DFT results

orthorhombic Rb3OCl in Pnma, no. 62 by DFT-r2SCAN -> mass density 3.45 g/cm³, signed distance to the hull of all other phases (positive above) -5 meV atom⁻¹, atomisation energy per atom 2.81 eV/atom
CaCoSi2 in P21/m by DFT-r2SCAN -> incompressibility 111 GPa
V3Zn in Cmmm by DFT-PBEsol -> net magnetic moment μ 0.00 Bohr magnetons per atom
D019 Fe3Sn by DFT-r2SCAN -> highest magnetic moment on any atom 2.78 μB, magnetisation μ_0M 1.64 T, Fermi-level spin polarization magnitude 31.8 %, energy gain of the FM state over the most stable alternative spin configuration 49 meV per magnetic atom [observed: ordered moment 2.27 μB (single crystal, for Fe, 2 K, SQUID saturation magnetisation per Fe), saturation magnetisation 1.48 T (300 K)]